[PBE] CdS [P6₃/mmc]: calculated energy gap = 0.75 eV; vs experiment: CdS (hexagonal, P63mc): band gap 2.42 eV
[PBEsol] Cr₃Ge [Pm3̄n], (001) in-plane biaxial strain of +2%: calculated energy gap = 0.00 eV; vs experiment: unstrained Cr3Ge (A15, Pm-3n): band gap 0 eV (a metal, no gap)
[optB86b-vdW] PtCoRuSi₆ [P3m1], at the lattice parameters of RuCoNiSi₆: calculated energy gap = 0.00 eV
[LDA] NiPtMo₆ [P4/mmm]: D(E) averaged from about 0.2 eV below to about 0.2 eV above EF = 0.817 states/eV per atom
[PBEsol] C15 Zn₂Zr [Fd3̄m]: D(E) averaged from about 0.2 eV below to about 0.2 eV above EF = 1.268 states/eV per atom, m.p. = 1393 K; vs experiment: melting point 1453 K (quoted from phase-diagram compilations)
[PET-OMAD-S (machine-learned potential)] Al₄As₃P [P4̄3m]: bulk modulus B = 71 GPa
[GFN1-xTB (tight binding)] NbSe₂, atomically thin sheet, in-plane uniaxial ε = +0.5%, ⊥ shortest lattice translation: D(E) averaged from about 0.2 eV below to about 0.2 eV above EF = 1.601 states/eV per atom, energy difference ΔE with respect to the unstrained lattice = 0.059 meV/atom, σ2D (uniaxial, tensile positive) = 0.086 N/m
[PBE] HgMg₃O₄ [Cmmm], (100) in-plane biaxial strain of -1.5% (remark: without LO-TO splitting): ω_max(Γ) = 563 cm⁻¹
[LDA] wurtzite AlP, at p = 0.5 GPa: calculated energy gap = 1.86 eV; vs experiment: AlP (zincblende, F-43m) at ambient pressure: band gap 2.45 eV (298 K, indirect)
[PBE] MoReSe4, sheet, -1.6% uniaxial strain in its plane, at right angles to a shortest lattice vector: D(E) averaged from about 0.2 eV below to about 0.2 eV above EF = 0.485 states/eV per atom, energy difference ΔE with respect to the unstrained lattice = 2.223 meV/atom, σ2D (uniaxial, tensile positive) = -1.262 N/m
[MACE-MPA-0 (machine-learned potential)] TiCdO₂Te [P4/mmm]: lowest zone-center optical phonon frequency (negative if imaginary) = -337.1 cm⁻¹
[LDA] SnTaS₄ [P3̄m1] (remark: doubtful): D(E) averaged from about 0.4 eV below to about 0.4 eV above EF = 0.393 states/eV per atom
[SCAN] CrAsS₄, atomically thin sheet, under an in-plane biaxial strain of +0.75% (remark: not the ground state): electron affinity χ = 5.61 eV
[PBEsol] WB2 [R-3m]: volume per atom = 9.1 Å3/atom; vs experiment: WB2 (P6/mmm): volume 8.03 Å³/atom (diffraction)
[r2SCAN] Pd₂GeSi [Cm], at the lattice parameters of Ni₂GeSi: D(E) averaged from about 0.4 eV below to about 0.4 eV above EF = 0.191 states/eV per atom
[PBEsol] GeBiSbTe₄ [I4̄m2]: mass per unit volume = 6.933 g/cm3, nearest-neighbor distance averaged over all atoms = 2.985 Å, cell length a = 6.065 Å, c lattice constant = 11.90 Å, first-shell ⟨d⟩ at the Te site = 3.032 Å